Rh3Zn2Sb (rhodium zinc antimonide) in P-3m1, No. 164 | r²SCAN | lowest zone-center optical phonon frequency (negative if imaginary): 108.0 cm^-1
PbTiO3 in P21/m, -3% biaxial strain in the (100) plane | r²SCAN | longest O–X distance (X = first-shell neighbor): 2.010 Å | perpendicular strain ε_⊥ along the (100) normal: 2.551 %
PtTe2 in P-3m1, -0.5% uniaxial strain along [11-20] | optB86b-vdW | theoretical band gap: 0.0 eV; vs observed: PtTe2 (1T monolayer, P-3m1): band gap 0.51 eV (monolayer, film, scanning tunneling spectroscopy)
TiWSeTe3 in P3m1, No. 156 | rVV10 | formation enthalpy: -0.3 eV atom⁻¹
CsRb2InBr4 in P2/m | PET-MAD-S 1.6 (machine-learned potential) (remark: without LO-TO splitting) | highest optical phonon frequency at Γ: 102 cm^-1
Ni2CuIn4 in I4/mmm | SevenNet-l3i5 (machine-learned potential) | Hill shear modulus: 18.87 GPa | Young's modulus (Voigt–Reuss–Hill average): 52.84 GPa | elastic modulus C11: 107.9 GPa | elastic modulus C12: 77.67 GPa | elastic modulus C13: 78.82 GPa | elastic modulus C33: 107.4 GPa
Sr2NbO4 (strontium niobium oxide) in I4/mmm, No. 139, uniaxially strained by -1% along [110] | GGA-PBEsol | lowest zone-center optical phonon frequency (negative if imaginary): 83.46 cm^-1
Cs3GaF6 in P-1 | HSE06+BSE | ground-state direct-exciton binding energy: 1.719 eV | lowest optically allowed excitonic transition energy: 7.120 eV | n_BSE(589 nm): 1.574